orthorhombic PtPd₃Ni₂Si₃ (Amm2, no. 38), (010) surface plane, 10.6 Å film | r2SCAN | calculated band gap: 0.00 eV
monoclinic CoCu₃ (C2/c, no. 15) | PBE | calculated band gap: 0.00 eV
CuPt-ordered In2AsSb (R3m) | HSE06 | calculated band gap: 0.00 eV; vs experimental value: InAs0.50Sb0.50 (alloy, zinc blende, F-43m): band gap = 0.11 eV (film, 5 K, magneto-infrared transmission)
galena (PbS) (Fm-3m), (001) surface, 9.0 Å film | LDA | calculated band gap: 0.92 eV; vs experimental value: bulk PbS (galena, Fm-3m): band gap = 0.4 eV
monoclinic HfSn₂S₆ (C2/m, no. 12), nanosheet, 1 layer | GLLB-SC | calculated band gap: 2.11 eV
rock-salt SrS (Fm-3m) | GLLB-SC | calculated band gap: 5.03 eV; vs experimental value: band gap = 4.1 eV
rhombohedral Li₄SSe (R-3m, no. 166), (11-20) surface plane, 4.2 Å film | LDA | calculated band gap: 3.14 eV
Y2OTe2 (P-6m2), (11-20) surface, 8.0 Å film | HSE06@PBE | calculated band gap: 1.79 eV